RbBeAs in P-6m2, #187 was studied in DFT (PBEsol) (remark: doubtful), where its mean electronic dielectric constant ε∞ equals 7.145, its average κL at 300 K equals 9.315 W/(m K), its lattice contribution to the thermal conductivity normal to the c axis at 300 K equals 12.32 W/(m K), its κL,c(300 K) equals 3.303 W/(m K), its κl,avg (300 K, no isotope scattering) equals 9.395 W/(m K) and its long-wavelength index of refraction (isotropic average) equals 2.673.
Within DFT (PBEsol), BaCu3Si in R3m, #160 is found to have a V/N of 18.9 Å³/atom.
Within PET-OMat-S (machine-learned potential), Sr2BN2Cl in R-3m, #166 is found to have a lowest q = 0 optical phonon frequency ν_opt (minus sign if imaginary) of 49.54 1/cm, an average κL at 300 K of 4.082 W/(m K), a lattice contribution to the thermal conductivity normal to the c axis at 300 K of 5.035 W/(m K), a κL,c(300 K) of 2.176 W/(m K) and a κl,avg (300 K, no isotope scattering) of 4.139 W/(m K).
VWCN in Amm2, #38 (using the NbWCN cell parameters) was studied in DFT (PBEsol), where its average DOS within approximately ±0.2 eV of the Fermi level equals 0.159 states/eV per atom.
Within DFT (PBEsol), LiCu2Ge in Fm-3m, #225 is found to have a ρ_calc of 6.990 g/cm³, an average nearest-neighbour interatomic distance of 2.517 Å, a lattice parameter a of 5.812 Å and a mean distance d_avg of the 8 nearest atoms from the Cu site of 2.517 Å. When LiCu2Ge (Fm-3m) is measured, a = 5.892 Å (diffraction).
β-BaZrP2O8 was studied in HSE06+BSE, where its binding energy of the first direct exciton equals 1.300 eV, its lowest bright exciton energy equals 4.899 eV and its n(589 nm) with excitonic effects equals 1.763.
CO2 in C2, #5 was studied in HSE06+BSE, where its binding energy of the first direct exciton equals 1.751 eV, its lowest bright exciton energy equals 8.277 eV and its n(589 nm) with excitonic effects equals 1.716. Experimentally, CO2 (solid, Pa-3) has a refractive index of 1.41 (at 589 nm).
Within r²SCAN+SOC, InGa5TlSb7 in R3m, #160 is found to have a V/N of 30.9 Å³/atom.
Within r2SCAN meta-GGA, InGa5As6 in P31m, #157 (under uniaxial strain of -3% in the [11-20] direction) is found to have a V/N of 23.2 Å³/atom.
Within r2SCAN meta-GGA, WZn in P21/m, #11 is found to have a ρ_calc of 13.94 g/cm³, an average nearest-neighbour interatomic distance of 2.553 Å, a lattice parameter a of 2.722 Å, a cell length b of 4.292 Å, a unit cell dimension c of 5.141 Å and an angle between the a and c axes of the conventional cell of 98.78 °.
AgAuCd2Ga2Te6 in P1, #1 was studied in HSE06 hybrid DFT (remark: doubtful), where its direction-averaged hole mass mh (harmonic mean) equals 0.135 m_0.
NaAlSeS in C2, #5 was studied in PET-OMat-S (machine-learned potential), where its V/N equals 24.8 Å³/atom.
Cu2CdSiSSe3 in Cm, #8 was studied in optB86b-vdW, where its direction-averaged hole mass mh (harmonic mean) equals 0.281 m_0.
alpha-NaFeO2-type SrHfN2 was studied in r2SCAN meta-GGA, where its V/N equals 14.2 Å³/atom.
Au2Cu2In in C2/m was studied in r2SCAN meta-GGA, where its lattice parameter a equals 8.656 Å, its cell length b equals 4.104 Å, its unit cell dimension c equals 6.037 Å, its ρ_calc equals 13.29 g/cm³, its average nearest-neighbour interatomic distance equals 2.672 Å and its angle between the a and c axes of the conventional cell equals 132.2 °.
MnNi2Al in Fm-3m, #225 was studied in HSE06 hybrid DFT (remark: doubtful; without LO-TO splitting), where its highest optical phonon frequency at Γ equals 304 1/cm.
Within DFT (PBEsol), B2 CoFe (biaxially strained by +1.2% in the (110) plane) (remark: without LO-TO splitting) is found to have a highest optical phonon frequency at Γ of 254 1/cm.
Hg4ZnS5 in R3m, #160 was studied in DFT (PBEsol), where its enthalpy of formation equals -0.30 eV atom⁻¹.
Within DFT (PBEsol), Fe4PdPt3 in C222, #21 is found to have an enthalpy of formation of -0.11 eV atom⁻¹.
In3BP4 in Amm2, #38 was studied in r2SCAN meta-GGA, where its direction-averaged hole mass mh (harmonic mean) equals 0.134 m_0.
SnHg3S4 in P-43m was studied in DFT (PBEsol), where its V/N equals 27.1 Å³/atom.
MoVCu2Ge4 in P4mm, #99 was studied in r2SCAN meta-GGA (remark: doubtful), where its phonon contribution to the basal-plane electrical resistivity at 300 K equals 68.74 μΩ·cm.
Within HSE06+D3(BJ), AgBrCl in P21/m, #11 (under uniaxial strain of -1% in the [010] direction) is found to have an average DOS within approximately ±0.2 eV of the Fermi level of 0.554 states/eV per atom, an E_strain of 0.242 meV atom⁻¹ and a uniaxial stress σ (positive in tension) of -0.420 GPa.
Cs2HfBr5I in I4mm, #107 (under uniaxial strain of -2% in the [110] direction) was studied in PET-OMat-S (machine-learned potential), where its E_strain equals 0.424 meV atom⁻¹ and its uniaxial stress σ (positive in tension) equals -0.166 GPa.